According to PBE+D3(BJ), Janus SnSSe in P3m1 (at 1 GPa) has a computed band gap of 0.62 eV. When SnSSe (alloy, P-3m1) is measured, the band gap is 1.59 eV (nanostructure, diffuse reflectance).
According to GW (G0W0@PBE), alpha-quartz germania in P3_221 has a computed band gap of 5.71 eV. In the lab, GeO2 (P3221) shows a band gap of 6.6 eV (hexagonal, quartz type).
At the DFT-PBEsol level, Cl3 F3 Lu2 in P-6m2 shows a computed band gap of 4.37 eV.
At the DFT-r2SCAN level, LaYO3 in P3m1 (-3.6% biaxial strain in the (11-20) plane, other dimensions held) shows a computed band gap of 4.57 eV.
According to DFT-PBE, Al (aluminum) in I4_1/amd has a computed band gap of 0.00 eV. Measurements on Al (phase not stated) find a band gap of 0 eV (a metal, no gap).
At the PBEsol0 level, wurtzite cadmium telluride in P6_3mc shows a computed band gap of 2.26 eV. In experiments on CdTe (P63mc), the band gap is 1.47 eV (film, UV-Vis absorption).
At the DFT (LDA) level, ordered Sc0.6In0.2Al0.2N in R3m ((0001) plane strained biaxially by +1.2%) shows a computed band gap of 0.79 eV.
According to DFT-PBEsol, I1 Mg1 P1 Zn1 in P3m1 has a computed band gap of 0.77 eV.